Computed values

Task: estimate the PBEsol result for Pb$_2$MgSSe$_2$ (space group Immm) (biaxial ε$_∥$ = +3%, (010) plane).
Answer: lattice parameter a 4.177 Å, b 5.923 Å, unit-cell parameter c 12.81 Å, mass density 6.590 g cm⁻³, average nearest-neighbor distance ⟨d$_{NN}$⟩ 2.864 Å and shortest Se nearest-neighbour distance 2.800 Å

Task: estimate the PBEsol result for Co$_7$Cu (space group C2/m) (uniaxial strain ε = -0.5% along [001]).
Answer: lattice parameter a 7.776 Å, b 3.504 Å, unit-cell parameter c 6.944 Å, mass density 9.332 g cm⁻³, average nearest-neighbor distance ⟨d$_{NN}$⟩ 2.434 Å and shortest Cu nearest-neighbour distance 2.464 Å

Task: estimate the PBEsol result for NaWO3 (space group Pm-3m).
Answer: lattice parameter a 3.872 Å, mass density 7.290 g cm⁻³ and average nearest-neighbor distance ⟨d$_{NN}$⟩ 2.096 Å
As measured, it has a = 3.862 Å (perovskite, cubic or pseudocubic perovskite cell).

Task: estimate the r2SCAN result for lautite (CuAsS) (biaxial ε$_∥$ = +1%, (001) plane).
Answer: lattice parameter a 11.45 Å, b 3.807 Å, unit-cell parameter c 5.348 Å, mass density 4.857 g cm⁻³, average nearest-neighbor distance ⟨d$_{NN}$⟩ 2.275 Å and shortest Cu nearest-neighbour distance 2.283 Å
As measured, CuAsS (Pnma) has a = 11.356, b = 3.754, c = 5.453 Å (diffraction, on the paper's own axes). As measured, unstrained CuAsS (lautite, Pna21) has a density of 4.9 g/cm³ (measured).